| compound | space group | system | theory | remark | result | observed |
|---|---|---|---|---|---|---|
| Sr2RuTaO6 | P4/mmm | -0.8% biaxial strain in the (001) plane | SCAN | - | net magnetization 0.1 μB/atom | - |
| platinum | - | - | r2SCAN | - | mean density of states in a window of roughly ±0.2 eV centred on EF 1.736 states/eV per atom; mean Fermi velocity ⟨vF⟩ 4.315 10⁵ m/s; Hill shear modulus 54.96 GPa; isotropic Young's modulus in the Voigt–Reuss–Hill (VRH) scheme 154.5 GPa; elastic stiffness constant C11 332.0 GPa; elastic stiffness constant C12 242.7 GPa | shear modulus = 64.1 GPa, Young's modulus = 168 GPa (isotropic), C11 = 347 GPa (fcc), C12 = 250.7 GPa (cubic, single crystal) |
| ordered Ge0.5Si0.5O2 | I-4 | biaxial ε∥ = +2.4%, (110) plane | PBEsol | - | electron effective mass 0.56 m_0 | - |
| ordered Sn2.25Si0.75O4 | C222 | biaxial ε∥ = +1.5%, (001) plane | PBEsol | doubtful | electron effective mass 0.49 m_0 | - |
| FeInO3 | R32 | - | MACE-MPA-0 (machine-learned potential) | not the ground state | bulk modulus 168 GPa | - |
| Rb2Sn2O3 | R-3m | -0.5% biaxial strain in the (0001) plane | PBE | doubtful: the differences between the cells may be largely numerical noise or rounding | mh* (harmonic average over directions) 0.249 m_0 | - |
| BaHfS2 | R3m | - | PBE | doubtful: it includes the strain energy of another functional's geometry | E_form -1.2 eV per atom | - |
| GeInS4Sb | I-4m2 | - | PET-MAD-S 1.6 (machine-learned potential) | - | E_form -0.3 eV per atom | - |
| α-silicon nitride | P31c | -2.25% biaxial strain in (0001), no Poisson relaxation | LDA | - | calculated smallest valence-to-conduction band gap at the same k-point 4.955 eV | unstrained Si3N4 (P31c): optical gap = 5.6 eV (powder, diffuse reflectance edge) |
| ferruccite (sodium fluoroborate) | Cmcm | - | RPBE | doubtful: it includes the strain energy of another functional's geometry | E_form -2.9 eV per atom | formation enthalpy = -1844.7 kJ/mol (298 K) |
| ReSe4W | P-6m2 | - | PBE | - | net magnetization 0.1 μB/atom | - |
| InN2Y | P4/nmm | -0.8% [110] uniaxial strain | PET-MAD-S 1.6+D3(BJ) (machine-learned potential) | - | ΔE vs. the undeformed cell 0.647 meV per atom; longitudinal stress in uniaxial tension (+) or compression (−) -1.974 GPa | - |
| B20 CoSi | P213 | +1.6% biaxial strain in the (111) plane | PET-OMat-S+D3(BJ) (machine-learned potential) | - | ΔE vs. the undeformed cell 7.474 meV per atom; ⟨σ∥⟩ (tension positive) 6.912 GPa | - |
| Cl5Rb3Zn | I4/mcm | - | PBEsol | - | calculated smallest valence-to-conduction band gap at the same k-point 4.286 eV | - |
| Ga3O6Sc | Cm | biaxial ε∥ = +2%, (001) plane | PBEsol | doubtful | mh* (harmonic average over directions) 2.533 m_0 | - |
| In2SiF6 | Fm-3m | - | LDA | - | E_form -2.7 eV per atom | - |
| Co4HfSi4Zr | C2/m | biaxial ε∥ = -2.4%, (001) plane | PBE+rVV10L | - | calculated band gap 0.0 eV | - |
| W2S3Te | Pmc21 | -3.6% uniaxial strain along [100], other dimensions held | PBE+D3(BJ) | - | wavenumber of the lowest-lying optical phonon at the Brillouin zone centre (negative if imaginary) 29.78 cm⁻¹; one-third of the trace of the high-frequency dielectric tensor 13.31; direction-averaged n(0) 3.649 | - |
| N4Nb2TaTi | R3m | - | PBE | - | ρ_calc 9.294 g/cm^3; mean nearest-neighbour (NN) spacing 2.176 Å; cell length a 3.090 Å; c-axis length 30.52 Å; mean bond length between the Ti site and its 6 nearest neighbours 2.153 Å | - |
| W3MoRu2 | Amm2 | at 4 GPa | PBEsol | - | mean density of states in a window of roughly ±0.2 eV centred on EF 0.810 states/eV per atom | - |
| HgSnZn2 | Cm | - | MACE-MPA-0 (machine-learned potential) | - | bulk modulus 44 GPa | - |
| cubic silver(I) oxide | Pn-3m | biaxial ε∥ = -2.4%, (001) plane | PBE | - | ΔE vs. the undeformed cell 0.779 meV per atom; ⟨σ∥⟩ (tension positive) -0.290 GPa | - |
| ordered Nb0.8Ta0.2N | C2/m | - | PBE | - | volume 11 Å^3/atom | - |
| thallium indium disulfide-III | - | - | PBEsol | - | E_form -0.5 eV per atom | - |